When Nb2CoRbO7 (P2/c) is calculated with PBE+U, the net magnetic moment μ is 0.00 Bohr magnetons per atom.

When Fe3Sn (Fm-3m) is calculated with rSCAN, the net magnetic moment μ is 1.89 Bohr magnetons per atom. When Fe3Sn (P63/mmc) is measured, the net moment is 1.7 μB/atom (at 2 K, by SQUID magnetometry, on a single crystal).

We ran r²SCAN on GaMn3 (Pm-3n) (remark: not the ground state; doubtful) and found that its net magnetic moment μ is 1.03 Bohr magnetons per atom. Experimentally, GaMn3 (D0_22, I4/mmm) has a saturation moment per atom of 0.1 μB.

We ran GGA-PBE on PtMoZrSe6 (R3) and found that its net magnetic moment μ is 0.00 Bohr magnetons per atom.

When CdMnTe2 (Cm) (+1.5% uniaxial strain along [100]) is calculated with PBE+U, the net magnetic moment μ is 0.00 Bohr magnetons per atom.

We ran GGA-PBEsol on MnFeCo3Ni3 (P4mm) (+0.75% biaxial strain in the (001) plane) and found that its net magnetic moment μ is 1.36 Bohr magnetons per atom.

When VTl2O2F (C2/m) is calculated with r²SCAN, the net magnetic moment μ is 0.00 Bohr magnetons per atom.

We ran PBE+D3(BJ) on VWS4 (P-6m2) and found that its net magnetic moment μ is 0.13 Bohr magnetons per atom.

We ran GGA-PBEsol on NiPtFe6 (P4/mmm) ((001) biaxial strain, ε∥ = +2%, ε⊥ = 0) and found that its net magnetic moment μ is 2.16 Bohr magnetons per atom.

When γ′-Ni3Al (Pm-3m) (at 16 GPa) is calculated with GGA-PBE, the net magnetic moment μ is 0.15 Bohr magnetons per atom. When Ni3Al (Pm-3m) at ambient pressure is measured, the saturation moment per atom is 0.0563 μB (magnetization measurement).

When Co2Bi2Rb2O7 (C2/m) is calculated with PBE+U, the net magnetic moment μ is 0.00 Bohr magnetons per atom.

When CrSbO4 (Cmcm) is calculated with r²SCAN (remark: not the ground state), the net magnetic moment μ is 0.50 Bohr magnetons per atom.

We ran HSE06 on CrPbO3 (Pm-3m) (remark: not the ground state) and found that its net magnetic moment μ is 0.40 Bohr magnetons per atom.

We ran GGA-PBE on MnCrO4 (Cmmm) (+2.4% strain along [001], no Poisson relaxation) and found that its net magnetic moment μ is 0.16 Bohr magnetons per atom. In experiments on unstrained Mn0.5Cr0.5O2 (alloy, orthorhombically distorted rutile, CaCl2 type, Pnnm), the saturation moment per atom is 0.107 μB.

When Fe2PCl (P4mm) (+2% strain along [110], no Poisson relaxation) is calculated with r²SCAN+rVV10, the net magnetic moment μ is 1.33 Bohr magnetons per atom.

We ran GGA-PBE on HgMnSe2 (Cm) (+2% axial strain in the [001] direction) and found that its net magnetic moment μ is 0.00 Bohr magnetons per atom.

We ran PBE+U on Mn3VAg4O8 (P2/m) and found that its net magnetic moment μ is 0.88 Bohr magnetons per atom.

We ran GGA-PBE on NbCrN2 (P-6m2) ((10-10)-layered antiferromagnetic order) and found that its net magnetic moment μ is 0.00 Bohr magnetons per atom.

When Mn2IrFe (Fm-3m) (+1% axial strain in the [001] direction) is calculated with GGA-PBE, the net magnetic moment μ is 1.76 Bohr magnetons per atom.

When CdCu2O3 (I-4m2) is calculated with GGA-PBEsol, the net magnetic moment μ is 0.00 Bohr magnetons per atom.

When NiAlCo2 (Pmmm) is calculated with LDA, the net magnetic moment μ is 0.68 Bohr magnetons per atom.

We ran r²SCAN on Pb2TiRuO6 (I4/m) (+1.6% uniaxial strain along [001]) and found that its net magnetic moment μ is 0.20 Bohr magnetons per atom.

When SnMnNa2Te4 (Cm) ([010], [100] shear strain component = +5.4%) is calculated with LDA, the net magnetic moment μ is 0.43 Bohr magnetons per atom.

We ran GGA-PBEsol on CrPrO3 (Pm-3m) and found that its net magnetic moment μ is 0.00 Bohr magnetons per atom.